First-principles data

Formula	Space group	experiment	Method	Remark	Formation enthalpy [eV per atom]
Ruddlesden-Popper strontium orthotitanate	I4/mmm	formation enthalpy -3.387 eV/atom (298 K, Kubaschewski's thermochemical tables)	SevenNet-l3i5 (machine-learned potential)	-	-3.05
Cs2SnBrCl3I2	Fmm2	-	SCAN+rVV10	doubtful: it includes the strain energy of another functional's geometry	-1.58
Sr3Sn2GeF18	R32	-	HSE06	-	-3.19
Pd2Sn	P-62m	-	HSE06	doubtful: it includes the strain energy of another functional's geometry	-0.74
TiNb2Cu12	I4/m	-	PBEsol	-	0.04
Fe4B3	C2/c	-	SevenNet-l3i5 (machine-learned potential)	-	-0.37
Cs2Rh2SeS3	Cm	-	r2SCAN	-	-0.87
Ba3IrC3N3	P6_3/m	-	r2SCAN	-	-0.82
Nb4Pd3Pt9	Cm	-	PET-OMat-S (machine-learned potential)	-	-0.62
Ca4Cu2SO5	C2/m	-	HSE06	doubtful: it includes the strain energy of another functional's geometry	-2.01
Rb2AgRhCl6	P-3m1	-	PET-OMat-S+D3(BJ) (machine-learned potential)	-	-1.40
MoFe2Pt3	P4/mmm	-	SevenNet-l3i5 (machine-learned potential)	-	-0.23
MnIr5	Cmmm	-	LDA	doubtful: it includes the strain energy of another functional's geometry	-0.08
LiNbWO6	P-42_1m	-	optPBE-vdW	doubtful: it includes the strain energy of another functional's geometry	-2.61
Pd2AuCu2	C2/m	-	PET-MAD-S 1.6 (machine-learned potential)	-	-0.10
manganese(II) hexafluorotitanate	Fm-3m	-	r²SCAN+rVV10	-	-3.43